First-principles data

trigonal CaMg$_2$As$_2$ (No. 164)
functional: hybrid DFT (HSE06)
calculated bandgap: 1.90 eV

trigonal Ta$_3$Mo$_2$Os (No. 164)
functional: DFT (r2SCAN)
modulus of elasticity in shear: 125 GPa
Young's modulus (Y): 323 GPa

hexagonal Sc$_2$Al (No. 194)
functional: DFT (r2SCAN)
heat of formation: -0.37 eV atom⁻¹

triclinic BaAs$_2$P (No. 2)
functional: hybrid DFT (HSE06)
calculated bandgap: 0.00 eV

hexagonal Mg$_5$Pd (No. 189)
functional: the RPA on formation and cohesion (on r2SCAN's orbitals)
RPA cohesive energy: 1.95 eV atom⁻¹
ACFDT-RPA formation energy: -0.22 eV atom⁻¹

trigonal ScHf$_2$N$_3$ (No. 164)
functional: DFT (r2SCAN)
crystal density: 10.69 g/cm^3
formation energy with respect to competing phases: 12 meV per atom
total density of states (TDOS) at E$_F$: 0.24 per eV per atom

hexagonal Y$_3$Sc$_2$Sb$_3$ (No. 193)
functional: DFT (r2SCAN)
modulus of elasticity in shear: 44 GPa
Young's modulus (Y): 110 GPa

Cs2SnGe3O9 (P63/m)
functional: hybrid DFT (HSE06)
mean atomic volume: 16.4 A^3/atom
observed: volume = 16.06 Å³/atom (diffraction)

SrAuP (P63/mmc)
functional: r2SCAN+rVV10
total magnetic moment per atom: 0.00 μB/atom

orthorhombic MnCuGa(301) slab (No. 74)
functional: DFT (r2SCAN)
workfunction: 4.36 eV

tetragonal Fe$_3$Al$_4$ (No. 139)
functional: DFT (r2SCAN)
remark: the magnetic order is undecided
total magnetic moment per atom: 0.60 μB/atom

monoclinic K$_2$CoPt$_2$S$_4$ (No. 12)
functional: hybrid DFT (HSE06)
mean atomic volume: 23.8 A^3/atom

Cu2GaBS4 (I-4)
functional: AFQMC on the volume (with the RPA's size correction)
bulk modulus K calculated with AFQMC: 109.6 GPa
AFQMC equilibrium volume: 16.27 A^3/atom
relative change in cell volume on going from DFT to auxiliary-field QMC: 0.1 %

CoCrO4 (Cmcm)
functional: hybrid DFT (HSE06)
heat of formation: -1.49 eV atom⁻¹

monoclinic BaLaF$_5$ (No. 15)
functional: r2SCAN+rVV10
K$_0$: 69 GPa

tetragonal Ni$_4$Ir$_3$ (No. 139)
functional: DFT (r2SCAN)
crystal density: 15.59 g/cm^3
formation energy with respect to competing phases: 76 meV per atom
cohesive energy: 5.65 eV atom⁻¹
total density of states (TDOS) at E$_F$: 1.11 per eV per atom

tetragonal lithium scandium oxide (LiScO$_2$) (No. 141)
functional: r2SCANh
calculated direct band gap: 5.51 eV
crystal density: 3.45 g/cm^3
formation energy with respect to competing phases: -68 meV per atom

trigonal Mg$_2$Ga$_2$Te$_5$ (No. 164)
functional: r2SCAN+rVV10
mean atomic volume: 29.7 A^3/atom

Sr3TeO4Br2 (Amm2)
functional: diffusion Monte Carlo on cohesion (with LDA's fixed nodes, against r2SCAN)
DMC correction to E$_{coh}$: -0.08 eV atom⁻¹

tetragonal Cu$_2$GaAlS$_4$ (No. 82)
functional: DFT (r2SCAN)
K$_0$: 87 GPa

Cu2ZnO4 (I41/amd)
functional: r2SCAN+U
total magnetic moment per atom: 0.00 μB/atom

Fe7Al3 (R-3m)
functional: DFT (r2SCAN)
mean atomic volume: 12.2 A^3/atom

cryolite-type potassium hexafluoroyttrate (No. 14)
functional: DFT (r2SCAN)
modulus of elasticity in shear: 14 GPa
Young's modulus (Y): 37 GPa

chalcopyrite lithium selenoindate
functional: hybrid DFT (HSE06)
calculated bandgap: 2.58 eV
observed: LiInSe2 (orthorhombic, Pna21): band gap = 2.86 eV (direct)